DFT results

Calculations on a neutral Te vacancy (site 1 of 3) in NbSeTe in Cm (27-atom cell) with PBE yield an electronic density of states near the Fermi level (within about 0.4 eV) of 0.472 states/eV per atom. Calculations on Bi_Co in CoNi2S4 in Fddd, #70 (1 out of 4) with PBEsol yield an electronic density of states near the Fermi level (within about 0.4 eV) of 0.590 states/eV per atom. With revPBE, we obtain for In_Pd (9-fold site) in IrPd2NiGe2 in P4/nmm, #129 (25% In doping) an electronic density of states near the Fermi level (within about 0.4 eV) of 0.342 states/eV per atom. With PW91, we obtain for a free-standing 2D crystal of In2GaSe4 an electronic density of states near the Fermi level (within about 0.4 eV) of 0.347 states/eV per atom. Calculations on neutral V_Se (site 5 of 5) in Pt3TeSe5 in P3m1, #156 (calculated in a cell of 36 atoms) with PBE+D3(BJ) yield an electronic density of states near the Fermi level (within about 0.4 eV) of 0.323 states/eV per atom. Calculations on TiTaC2 in P4/mmm with r2SCAN+SOC yield an electronic density of states near the Fermi level (within about 0.4 eV) of 0.254 states/eV per atom. With LDA, we obtain for ordered TaW0.5Mo0.5Si4 in Cmm2, #35 an electronic density of states near the Fermi level (within about 0.4 eV) of 0.251 states/eV per atom. With PBE, we obtain for α-Ti an electronic density of states near the Fermi level (within about 0.4 eV) of 1.254 states/eV per atom, an isotropically averaged Drude plasma energy of 3.808 eV, an in-plane Drude plasma frequency of 3.778 eV, a bare c-axis plasma frequency ωp,c of 3.868 eV, a mean ρ0 × λ over crystal directions of 11.73 10⁻¹⁶ Ω m² and a ρλ perpendicular to the c-axis of 12.68 10⁻¹⁶ Ω m². Measurements on Ti (P63/mmc) find a plasma energy of 2.52 eV (Drude fit by eye to infrared optical constants). Calculations on Mo_Cr in C15 NbCr2 in Fd-3m, #227 (1 out of 16) with r2SCAN+rVV10 (remark: doubtful) yield an electronic density of states near the Fermi level (within about 0.4 eV) of 0.930 states/eV per atom. With LDA, we obtain for Ru_Ir in A15 Cr3Ir (25% Ru doping) an electronic density of states near the Fermi level (within about 0.4 eV) of 1.364 states/eV per atom. With RPBE, we obtain for Mo3B2 in P4/mbm, #127 an electronic density of states near the Fermi level (within about 0.4 eV) of 0.527 states/eV per atom. With PBEsol, we obtain for neutral V_Se (4-fold site) in Ti3Se4 in P6_3/m, #176 (calculated in a cell of 28 atoms) an electronic density of states near the Fermi level (within about 0.4 eV) of 0.679 states/eV per atom. Calculations on Ni12AlGeSi2 in I4/mmm, #139 with WC (remark: doubtful) yield an electronic density of states near the Fermi level (within about 0.4 eV) of 0.650 states/eV per atom. Calculations on neutral Ru_Si in Ru2Si in Pnma, #62 (calculated in a cell of 24 atoms) with PBEsol yield an electronic density of states near the Fermi level (within about 0.4 eV) of 0.732 states/eV per atom. With PBEsol, we obtain for BaFeNiAl9 in P-6m2, #187 an electronic density of states near the Fermi level (within about 0.4 eV) of 0.279 states/eV per atom. Calculations on Cu6GaSn in P-6m2, #187 with r²SCAN yield an electronic density of states near the Fermi level (within about 0.4 eV) of 0.293 states/eV per atom.